Computed values

| compound | space group | case | theory | result | experiment |
|---|---|---|---|---|---|
| CoF3 | Pbam | - | r2SCAN+U | net magnetic moment 0.00 μB per atom | - |
| cubic IrMnLiSb | F-43m | - | r²SCAN | net magnetic moment 1.00 μB per atom | - |
| TaO(BO3) | Pmma | - | HSE | volume 12.0 Å³ per atom | TaO(BO3) (I41/amd): volume 8.82 Å³/atom (diffraction) |
| cubic Ir₂KO₆ | Fd-3m | - | GGA-PBE | net magnetic moment 0.12 μB per atom | - |
| SnGeTe2 | R3m | - | rev-vdW-DF2 | calculated band gap 0.37 eV | - |
| monoclinic CoNiF₆ | P2₁/c | - | r2SCAN+U | largest atomic moment 3.11 μB | - |
| SrCu2CoOSe2 | C2 | - | r²SCAN | volume 17.1 Å³ per atom | - |
| tetragonal AgBaGe₅ | I-4m2 | - | r²SCAN | volume 25.5 Å³ per atom | - |
| monoclinic CaO₂H₂ | C2/c | - | HSE | net magnetic moment 0.00 μB per atom | - |
| Ba2Pb | Pnma | - | GGA-PBE | calculated band gap 0.00 eV | - |
| Cs2CuO2 | Ibam | - | r²SCAN | density 5.18 g/cm³; energy above competing phases 135 meV/atom; cohesive energy 3.22 eV/atom | - |
| orthorhombic VCuK₂Se₄ | Fddd | - | GGA-PBE | density 3.68 g/cm³; energy above competing phases -40 meV/atom; cohesive energy 3.55 eV/atom | - |
| tetragonal LiRbS | P4/nmm | - | HSE06, on r2SCAN's cells | HSE06 gap's slope with pressure 182.3 meV per GPa | - |
| rhombohedral Li₆KAsS₂ | R-3m | - | r²SCAN | volume 16.7 Å³ per atom | - |
| rhombohedral FeCrB₂O₆ | R-3 | - | r2SCAN+rVV10 | formation energy -2.37 eV per atom | - |
| orthorhombic Co₈H | Cmmm | - | r²SCAN | volume 9.9 Å³ per atom | - |
| MgH2F4 | Fdd2 | - | r2SCAN+rVV10 | net magnetic moment 0.00 μB per atom | - |
| orthorhombic MnCaNaO₄ | Fdd2 | - | r2SCAN+U | formation energy -2.18 eV per atom | - |
| orthorhombic Bi₃MgScLi₄ | C222₁ | start: r²SCAN | G0W0@r2SCAN | least direct gap by G0W0 from r2SCAN 1.99 eV; excess of the least direct gap over the band gap by G0W0 from r2SCAN 0.08 eV | - |
| monoclinic Cr₃O₂F₅ | C2/c | - | a study of an altermagnet's splitting in HSE06 (with r2SCAN+U's k-mesh correction) | mean altermagnetic splitting in HSE06 0.028 eV | - |
| monoclinic IrCo₂As₃S₃ | P2₁ | - | r²SCAN | density 7.67 g/cm³; energy above competing phases 18 meV/atom; cohesive energy 4.32 eV/atom | - |
| tetragonal FeCo₂NiSe₄ | I-4 | transition: Curie | PBE linear response, mean field | mean-field Curie temperature by linear response 566 K | - |
| trigonal Ag₂K₅Se₂Cl₃ | P-3m1 | - | rev-vdW-DF2 | net magnetic moment 0.00 μB per atom | - |
| cubic Ru₂NbZr(110) surface | Fm-3m | - | r²SCAN | surface energy 1.92 J/m² | - |
| NaLi5O3 | R-3m | - | r²SCAN | density 1.99 g/cm³; energy above competing phases 53 meV/atom; cohesive energy 3.77 eV/atom | - |
| orthorhombic NiEuO₃ | Pnma | - | r²SCAN | net magnetic moment 1.40 μB per atom | - |
| orthorhombic Ta₂CaCs₂O₇ | Imm2 | - | r²SCAN | formation energy -2.92 eV per atom | - |
| scheelite-type KIO₄ | - | - | r²SCAN | density 3.71 g/cm³; energy above competing phases 78 meV/atom; cohesive energy 3.00 eV/atom | density 3.618 g/cm³ (tetragonal, 288 K) |
| EuBi2O4Br | P4/mmm | - | GGA-PBE | density 8.07 g/cm³; energy above competing phases -50 meV/atom; cohesive energy 4.38 eV/atom | - |
| orthorhombic NiDyC₂ | Amm2 | - | GGA-PBE | volume 12.2 Å³ per atom | volume 12.00 Å³/atom (diffraction) |
| monoclinic Mn₂O₂HBr₂ | Pm | - | r2SCAN+rVV10 | net magnetic moment 0.00 μB per atom | - |
| monoclinic CuAgRbF₅ | C2/c | - | r²SCAN | formation energy -1.97 eV per atom | - |